Calculated properties

Task: estimate the revTPSS result for In2ZnTe4 in No. 82.
Answer: volume 34 Å3/atom

Task: estimate the HSEsol result for Fe2P-type Pt2Ge in No. 189.
Answer: volume 15 Å3/atom

Task: estimate the AM05 result for Mn5Si3O12 in No. 230.
Answer: volume 10 Å3/atom
In experiments on it, the volume is 10.40 Å³/atom (diffraction).

Q: What does MACE-MPA-0 (a learned potential that was trained on PBE), at its own relaxed structure and not DFT's give for D022 Ni3V?
A: The volume is 11 Å3/atom.
Measurements on it find a volume of 11.31 Å³/atom (diffraction).

Q: What does rVV10 give for MgCu2-type Fe2Zr?
A: The volume is 15 Å3/atom.
In experiments on it, the volume is 14.83 Å³/atom (diffraction).

Q: What does SCAN give for cotunnite-type PbBr2?
A: The volume is 31 Å3/atom.
Experiment gives it a volume of 30.34 Å³/atom (diffraction).

Q: What does r2SCAN, at 300 K with vibrations give for Pt in No. 225?
A: The volume is 15 Å3/atom.
Experiment gives it a volume of 15.09 Å³/atom (diffraction).

Q: What does r²SCAN give for Mg2Pb in Fm-3m?
A: The volume is 27 Å3/atom.
As measured, Mg2Pb (Fm-3m) has a volume of 26.62 Å³/atom (diffraction).

Task: estimate the HSE result for antifluorite Rb2S in No. 225.
Answer: volume 39 Å3/atom
When it is measured, the volume is 37.31 Å³/atom (diffraction).

Q: What does AM05 give for pyrite-type RhSe2?
A: The volume is 18 Å3/atom.
As measured, it has a volume of 17.84 Å³/atom (diffraction).

Task: estimate the GGA-PBEsol result for Ag2Y in No. 139.
Answer: volume 21 Å3/atom

Q: What does PET-OMATPES (a learned potential that was trained on r2SCAN), at its own relaxed structure and not DFT's give for tolbachite (CuCl2)?
A: The volume is 23 Å3/atom.
Experiment gives it a volume of 21.92 Å³/atom (diffraction).

Task: estimate the r²SCAN result for Tl2TeBr6 in P4/mnc.
Answer: volume 34 Å3/atom
When Tl2TeBr6 (P4/mnc) is measured, the volume is 33.10 Å³/atom (diffraction).

Q: What does LAK give for B20 FeGe in P213?
A: The volume is 14 Å3/atom.
Measurements on it find a volume of 12.89 Å³/atom (diffraction).

Q: What does HSE06+D3 give for ScNi2 in Fd-3m?
A: The volume is 13 Å3/atom.
As measured, it has a volume of 13.72 Å³/atom (diffraction).

Task: estimate the PBE0 result for orthorhombic GeS2 (remark: it relaxed far from the starting structure).
Answer: volume 29 Å3/atom
Experiment gives GeS2 (Fdd2) a volume of 24.82 Å³/atom (diffraction).